LiMnIrSb [F-43m, cubic]
functional: DFT-r2SCAN
magnetic moment per atom: 1.00 μB/atom

VNi<sub>5</sub>Ge<sub>3</sub> [P6<sub>3</sub>/mcm, hexagonal]
functional: DFT-r2SCAN
magnetic moment per atom: 0.00 μB/atom

K<sub>2</sub>SrNi<sub>4</sub>Ge<sub>4</sub> [I4/mmm, tetragonal]
functional: r2SCAN+rVV10
theoretical density: 5.05 g/cm^3
E<sub>compound</sub> − E<sub>competing</sub> phases: 78 meV/atom
cohesive energy of the solid: 3.92 eV atom⁻¹
electronic density of states at the Fermi level N(E<sub>F</sub>): 0.55 per eV per atom

CaBi<sub>7</sub>Cu<sub>7</sub>TcO<sub>8</sub>Se<sub>8</sub> [Pm, monoclinic]
functional: DFT-r2SCAN
magnetic moment per atom: 0.00 μB/atom

Mg<sub>5</sub>Hf<sub>3</sub>N<sub>2</sub> [P-3m1, trigonal]
functional: DFT-r2SCAN
average volume per atom: 18.1 Å³ per atom

Li<sub>12</sub>Ag<sub>12</sub>Cu<sub>10</sub>Se<sub>3</sub>I<sub>32</sub> [P2, monoclinic]
functional: r2SCAN+rVV10
remark: the magnetic order is undecided
magnetic moment per atom: 0.02 μB/atom

MgCdAsCl [I2<sub>1</sub>2<sub>1</sub>2<sub>1</sub>, orthorhombic]
functional: r2SCAN+rVV10
enthalpy of formation: -0.89 eV atom⁻¹

α-tin(II) oxide
functional: DFT-r2SCAN
theoretical electronic band gap: 0.39 eV
experiment: band gap = 0.7 eV

Mg<sub>2</sub>Hf<sub>5</sub>O<sub>12</sub> [P-1, triclinic]
functional: DFT-HSE06
magnetic moment per atom: 0.00 μB/atom

MgBeCl<sub>4</sub> [Cmcm, orthorhombic], V<sub>Cl</sub>
functional: the study of a defect in DD-RSH-CAM (with r2SCAN+rVV10's lattice and size correction)
DD-RSH-CAM donor ionisation energy E<sub>CBM</sub> − E<sub>D</sub> of the anion vacancy: 2.27 eV
acceptor charge transition level (CTL) of the defect above E<sub>V</sub> in DD-RSH-CAM: 5.64 eV
DD-RSH-CAM depth of the defect's deepest level from the nearer band edge: 2.27 eV

BaHgS<sub>2</sub> [I4/mcm, tetragonal], V<sub>Hg</sub><sup>×</sup>
functional: r2SCAN+rVV10
vacancy-induced Δμ<sub>tot</sub>: 0.00 μ_B

CdSiN<sub>2</sub>(210) [Pna2<sub>1</sub>, orthorhombic]
functional: DFT-r2SCAN
remark: may be polar
surface energy σ: 1.88 J/m^2